Calculated properties

When La4ZnAg2In [No. 166] is calculated with PET-MAD-S 1.6 (machine-learned potential), the volume per atom is 27.9 Å³/atom.
We ran r2SCAN+rVV10 on La2Co2Ge [No. 166] and found that its volume per atom is 23.8 Å³/atom.
When FePSe [No. 14] (+0.75% strain applied along the [001] axis) is calculated with HSE06 hybrid DFT, the volume per atom is 14.2 Å³/atom.
We ran DFT (PBEsol) on Pd2NiGa [P4/mmm] and found that its volume per atom is 13.3 Å³/atom.
We ran DFT (PBEsol) on La3Au3Sb2AsH3 [R3] and found that its volume per atom is 19.4 Å³/atom.
When WAu4 [No. 166] is calculated with EAM (force field), the volume per atom is 17.2 Å³/atom.
When MgTiFe4 [No. 216] is calculated with EAM (force field), the volume per atom is 14.1 Å³/atom.
We ran DFT (PBEsol) on IrNiCu2Ag3 [No. 8] and found that its volume per atom is 13.9 Å³/atom.
We ran rVV10 on Mn2CoGe [P4/mmm] (-1.5% biaxial strain in the (001) plane) and found that its volume per atom is 12.0 Å³/atom.
We ran DFT (PBEsol) on BaSrCu3O5 [C2/m] (C2/m order with 100% unlike pairs) and found that its volume per atom is 13.9 Å³/atom.
When Nb4Ni3 [P6/mmm] is calculated with HSE06 hybrid DFT, the volume per atom is 14.5 Å³/atom.
We ran rev-vdW-DF2 on WSn3S6Se2 [No. 6] and found that its volume per atom is 23.2 Å³/atom.
We ran DFT (PBEsol) on ordered FeSi0.25Ge0.75 [No. 8] (ferromagnetic) and found that its volume per atom is 12.8 Å³/atom.
We ran SevenNet-0 (machine-learned potential) on InGa3Al4N2Sb6 [Cm] and found that its volume per atom is 27.3 Å³/atom.
In experiments on unstrained Nb3B4 (Immm), the volume is 10.97 Å³/atom (diffraction). When Nb3B4 [No. 71] (+2.4% isotropic strain within the (010) plane) is calculated with PET-MAD-S 1.6 (machine-learned potential), the volume per atom is 10.9 Å³/atom.
We ran optPBE-vdW on CHI3 [No. 173] (under 3 GPa pressure) and found that its volume per atom is 25.7 Å³/atom.